Simulation summary

With DFT (PBEsol), we obtain for AgSbTe2 (Cmmm) (on the lattice of AuSbTe2) a Debye temperature from elastic constants of 190.8 K.
With SevenNet-0 (machine-learned potential), we obtain for RuNiAl2 (P4/mmm) a G_Hill of 49.90 GPa, a modulus of elasticity (Hill average) of 139.2 GPa, an elastic tensor component C11 of 271.5 GPa, an elastic tensor component C12 of 215.0 GPa, an elastic tensor component C13 of 185.4 GPa and an elastic tensor component C33 of 266.8 GPa.
Calculations on Ru2Hf2SiGe3 (Amm2) with r²SCAN+rVV10 yield a formation energy from the elements of -0.45 eV atom⁻¹.
With PET-OMat-S (machine-learned potential), we obtain for Mg2Ga (P-62c) (at 4 GPa) a cell volume per atom of 18.7 A^3/atom. In experiments on Mg2Ga (P-62c) at ambient pressure, the volume is 20.15 Å³/atom (diffraction).
Calculations on C26H10F2N4S2 (P-1) (at p = 4 GPa) with r²SCAN+D3(BJ) (remark: doubtful: the cell isn't fully relaxed) yield a cell volume per atom of 9.4 A^3/atom. When C26H10F2N4S2 (P-1) at ambient pressure is measured, the volume is 11.63 Å³/atom (298 K, diffraction).
Calculations on TiS2 (C2/m) with HSE06+D3(BJ) yield a calculated Eg^dir of 1.226 eV.
With PET-OMat-S (machine-learned potential), we obtain for Co3Ni2 (I4/mmm) an elastic tensor component C44 of 138.7 GPa, a Poisson's ratio (Voigt–Reuss–Hill average) of 0.266, a longitudinal sound velocity vl (polycrystalline) of 5.835 km s⁻¹, a polycrystalline transverse sound velocity of 3.296 km s⁻¹ and a Debye temperature from elastic constants of 493.6 K.
Calculations on BiLa3Se2 (P-3m1) (at p = 1 GPa) with vdW-DF2 yield a D(E) averaged from about 0.2 eV below to about 0.2 eV above EF of 0.653 states/eV per atom.
Calculations on Mn5Zr4Y (P4/mmm) with DFT (PBEsol) yield a cell volume per atom of 16.4 A^3/atom.
Calculations on Pb3Sn3S2Te4 (Pm) (under uniaxial strain of -0.5% in the [100] direction) with hybrid DFT (HSE06) yield a cell volume per atom of 31.1 A^3/atom.
Calculations on ordered Sc0.5Ga0.5N (Cm) with DFT (r2SCAN) yield a density of 5.620 g/cm³, an average nearest-neighbor distance of 2.118 Å, a lattice constant a of 13.44 Å, a lattice constant b of 3.119 Å, a c-axis length of 6.204 Å and a conventional unit cell angle β of 103.4 deg.
Calculations on WB4 (Immm) (sheared by +3.38% between the [100] and [010] axes) with WC yield a calculated electronic band gap of 0.00 eV.
Calculations on RhK2CsO2 (I4/mmm) ((001) plane strained biaxially by +1%) with DFT (PBEsol) yield a cell volume per atom of 23.3 A^3/atom.
With DFT (PBEsol), we obtain for NbGaBa2O6 (P4/mmm) (under uniaxial strain of -2.4% in the [100] direction) an energy difference ΔE with respect to the unstrained lattice of 6.492 meV per atom and a uniaxial tensile stress (negative in compression) of -6.833 GPa.
With hybrid DFT (HSE06), we obtain for MoTiNbTe6 (P3m1) a calculated electronic band gap of 0.00 eV.
With HSE06+D3, we obtain for C6H6AlIO2 (P-1) (at p = 2 GPa) a longest center-to-vertex distance in the Al coordination polyhedron of 1.714 Å and a relative change in volume ΔV/V0 of -11.70 %.
Calculations on SnPt5Mg (P4/mmm) with DFT (r2SCAN) yield a lattice constant a of 3.923 Å, a c-axis length of 7.743 Å, a density of 15.59 g/cm³ and an average nearest-neighbor distance of 2.740 Å.
Calculations on CaB2F8 (P-3m1) ((0001) plane strained biaxially by +1.6%) with mBEEF (remark: doubtful) yield a reciprocal of the direction-averaged inverse hole effective mass of 8.436 m0.
Calculations on WRuNi2Ge2 (P4mm) with optPBE-vdW yield a magnetization M of 0.09 μB/atom.
Calculations on Nb3WFe2 (P4/mmm) with AM05 yield a D(E) averaged from about 0.2 eV below to about 0.2 eV above EF of 0.936 states/eV per atom, an electron spin polarization in an energy window around EF of 27.02 % and a maximum site-projected spin moment of 1.082 μ_B.
With DFT (LDA), we obtain for GaNiW (Cmmm) (in the WNiAl lattice) a D(E) averaged from about 0.2 eV below to about 0.2 eV above EF of 0.595 states/eV per atom.
With DFT (r2SCAN), we obtain for Ag2LaSbO2Se2 (P4mm) a formation energy from the elements of -1.39 eV atom⁻¹.
With r²SCAN-L, we obtain for Sr4OSe3 (P4/mmm) a reciprocal of the direction-averaged inverse hole effective mass of 0.564 m0.
Calculations on AlAu5 (P4/mmm) ((001) plane strained biaxially by +0.8%) with DFT (r2SCAN) yield a D(E) averaged from about 0.2 eV below to about 0.2 eV above EF of 0.278 states/eV per atom, an energy difference ΔE with respect to the unstrained lattice of 0.743 meV per atom and an average in-plane normal stress (+ tensile, − compressive) of 0.989 GPa.